WSeBr2I2 (P1) by rev-vdW-DF2 (remark: doubtful) => hole mass (harmonic mean over directions) 1.539 m_e
tetragonal intermetallic Cu4AgAl5 (P4/mmm, no. 123) by DFT-PBEsol => volume 13.7 Å³ per atom
tetragonal Y3CuO (yttrium copper oxide) (P4/mbm, no. 127) by DFT-HSE06 => density of states within about 0.2 eV of the Fermi level 0.611 states/eV per atom
orthorhombic Hg3ZnSe2Te2 (Pmm2, no. 25) by DFT-HSE06 => calculated smallest direct gap 0.186 eV
orthorhombic CeFeSi2 (cerium iron silicide) (Cmcm, no. 63) by PET-OMat-S (machine-learned potential) => formation energy -0.64 eV per atom
tetragonal NbMo2CrN2 (niobium molybdenum chromium nitride) (P4mm, no. 99), +3% biaxial strain in the (001) plane, other dimensions held by DFT-r2SCAN (remark: doubtful) => density of states within about 0.2 eV of the Fermi level 0.516 states/eV per atom, spin polarisation near the Fermi level 11.98 %, largest spin moment on one atom 3.019 μB, energy relative to the unstrained cell 34.63 meV/atom, mean in-plane stress, positive in tension 14.42 GPa
tetragonal intermetallic Ti5Rh4Pt (P4/mmm, no. 123) by DFT-r2SCAN => volume 14.9 Å³ per atom
orthorhombic intermetallic Ir3CuZn4 (Cmcm, no. 63) by DFT-r2SCAN => density of states within about 0.4 eV of the Fermi level 0.400 states/eV per atom
monoclinic C2N2O6S2 (C2/c, no. 15), at 3 GPa by HSE06+D3(BJ) => mean electron effective mass 3.25 electron masses
trigonal intermetallic Cd7Sn2 (P-31m, no. 162) by r²SCAN-L => density of states within about 0.2 eV of the Fermi level 0.333 states/eV per atom
tetragonal Ba2CdH6 (barium cadmium hydride) (I4/mmm, no. 139) by DFT-HSE06 => calculated smallest direct gap 3.427 eV
tetragonal intermetallic Co2Pd2Mn (I4mm, no. 107) by PET-OMat-S (machine-learned potential) => shear modulus (Hill average) 60.21 GPa, Young's modulus (Hill average) 160.2 GPa, elastic constant C11 242.8 GPa, elastic constant C12 73.31 GPa, elastic constant C13 147.2 GPa, elastic constant C33 207.1 GPa
ordered Sb2S1.5Se1.5, atomically thin sheet, +4% biaxial strain in its plane by HSE06@PBE => calculated band gap 1.40 eV
Mg3Y3PtCuAl (P-6) by DFT-r2SCAN (remark: doubtful) => density of states within about 0.2 eV of the Fermi level 0.766 states/eV per atom
HfSe2 (P63/mmc) by rev-vdW-DF2 => calculated band gap 0.00 eV [expt.: HfSe2 (P-3m1): band gap = 1.31 eV (20 K, transmittance and thermoreflectance)]
rhombohedral BiMnF6 (bismuth manganese fluoride) (R-3, no. 148) by DFT-PBEsol (remark: doubtful: it relaxed to a cell whose proportions differ from the given one's by over 8%) => formation energy -2.38 eV per atom
La2AlLuO6 (Pm), -1% uniaxial strain along [001] by PET-OMat-S (machine-learned potential) => volume 16.7 Å³ per atom
rhombohedral Ti2ScN (titanium scandium nitride) (R-3m, no. 166), on the lattice of Ti2GaN by MACE-MPA-0 (machine-learned potential) => bulk modulus 224 GPa
hexagonal TaW4ZrN6 (tantalum tungsten zirconium nitride) (P-6m2, no. 187) by WC (remark: doubtful: it includes the strain energy of another functional's geometry) => formation energy -0.91 eV per atom
trigonal intermetallic CoAgCu2Al6 (P3m1, no. 156) by DFT-HSE06 => density of states within about 0.2 eV of the Fermi level 0.149 states/eV per atom
HfSiSe (P4/nmm) by DFT-r2SCAN (remark: doubtful: it relaxed to a cell whose proportions differ from the given one's by over 8%) => volume 19.2 Å³ per atom [expt.: volume = 18.27 Å³/atom (diffraction)]
rhombohedral intermetallic MnPd2Al4 (R-3m, no. 166) by DFT-PBEsol => density 6.027 g/cm³, mean distance to the nearest neighbour 2.537 Å, lattice constant a 4.203 Å, lattice constant c 20.30 Å, mean distance from the Pd site to its 11 nearest neighbours 2.664 Å
36H-SiC (P3m1, no. 156), +0.5% biaxial strain in the (0001) plane by DFT-PBEsol => strain normal to the (0001) plane -0.106 %
Ag2Li2TiS4 (I-42m), +2% uniaxial strain along [001] by PBE0 => calculated smallest direct gap 3.951 eV, median energy of the optical transitions 6.715 eV